r2SCAN predicts that SrHfRu4Si4 (C2/m) ((010) biaxial strain, ε∥ = +1.6%, ε⊥ = 0) has a DOS near EF (about ±0.2 eV) of 0.449 states/eV per atom. HSE06@PBE gives ordered Mg0.5Zn0.5O (P-4m2) ((001) biaxial strain, ε∥ = +1.5%, ε⊥ = 0) a theoretical direct band gap of 3.483 eV. When Mg0.5Zn0.5O (alloy, P63mc) is measured, the band gap is 4.5 eV (film). optB86b-vdW gives ZrNbN2 (Imma) a theoretical bandgap energy of 0.00 eV. SevenNet-l3i5 (machine-learned potential) predicts that Cr2CN (P4/mmm) (remark: not the ground state) has an E_form of -0.21 eV per atom.